In2Si2O7 (space group C2/m), (110) surface, 15.6 Å film / HSE06@PBE / ionization energy: 8.67 eV
GaIn3Se2Te2 (space group C2), (100) surface plane, 12.2 Å thick / LDA (remark: doubtful: the cells may differ in a second way, such as a distortion that only some of them made, so their differences needn't come from the stated change) / ionization energy: 5.24 eV
NaCl-type CaSe, (110) surface plane, 12.5 Å thick / rVV10 / ionization energy: 4.57 eV
O3Y2 (space group R-3c), (0001) surface plane, 5.1 Å thick / GGA-PBE / ionization energy: 3.35 eV
ordered Sc0.6Ga0.4N (space group C2/m), (001) surface plane, 19.7 Å thick / GGA-PBEsol / ionization energy: 5.28 eV
ordered PbS0.5Se0.5 (space group P4mm), (110) surface plane, 12.3 Å thick / LDA / ionization energy: 4.85 eV
delafossite CuInO2 (space group R-3m), (11-20) surface plane, 6.6 Å thick / revPBE / ionization energy: 4.41 eV
Sb2SeTe2 (space group R3m), free-standing 2D crystal, 2-layer / r2SCAN+D4 (remark: doubtful) / ionization energy: 5.38 eV
AsGaInSb (space group R3m), (11-20) surface plane, 8.8 Å thick / r²SCAN / ionization energy: 4.95 eV
AlN3ScY (space group P3m1), (11-20) surface plane, 8.0 Å thick / LDA / ionization energy: 3.47 eV
Sb2Se3 (space group Pnma), free-standing 2D crystal, 2-layer / PBE+rVV10L / ionization energy: 4.99 eV; vs experiment: Sb2Se3 (orthorhombic, Pbnm setting, Pnma): ionisation energy = 5.13 eV ((100) face, XPS valence band edge and secondary electron cut-off)
cubic CdF2, (111) surface plane, 9.5 Å thick / GGA-PBE / ionization energy: 8.28 eV; vs experiment: CdF2 (Fm-3m): ionisation energy = 11.7 eV (photoemission threshold, UPS)
ZnO (space group P42/mnm), (100) surface, 11.0 Å film / GGA-PBE / ionization energy: 5.64 eV; vs experiment: ZnO (P63mc): ionisation energy = 7.82 eV (photothreshold)
1T-Se2Sn (space group P-3m1), free-standing 2D crystal, 4-layer / LDA / ionization energy: 6.05 eV
Bi2GeTe4, neutral tellurium-site vacancy (V(Te)) (next to 3 Bi) in a sheet, simulation box of 28 atoms / HSE06@PBE (remark: doubtful) / ionization energy: 5.30 eV
Ga2PSb (space group P3m1), (11-20) surface, 8.1 Å film / GGA-PBEsol / ionization energy: 4.97 eV
vacancy-ordered double perovskite Cl6Rb2Te, (111) surface plane, 12.2 Å thick / LDA / ionization energy: 6.28 eV
HfO3Sn (space group R-3), free-standing 2D crystal, 1-layer-thick film / r2SCAN+rVV10 / ionization energy: 5.86 eV
Cd5S3Se2 (space group R3m), (11-20) surface, 8.4 Å film / GGA-PBEsol / ionization energy: 5.86 eV
BiSbSe2Te, free-standing 2D crystal / LDA / ionization energy: 5.69 eV
CrGeTe3 (space group R-3), free-standing 2D crystal, 2-layer / r2SCAN+rVV10 / ionization energy: 5.11 eV
3C-CSi, (110) surface plane, hydrogen-terminated film, 10.8 Å thick / r²SCAN / ionization energy: 5.29 eV
TiGe2O6 (space group C2), (001) surface, 5.8 Å film / GGA-PBEsol / ionization energy: 7.30 eV
3R-MoS2, free-standing 2D crystal, 2-layer / HSE06 (remark: doubtful) / ionization energy: 5.76 eV; vs experiment: MoS2 (2H monolayer, P63/mmc): ionisation energy = 6.02 eV (monolayer, UPS)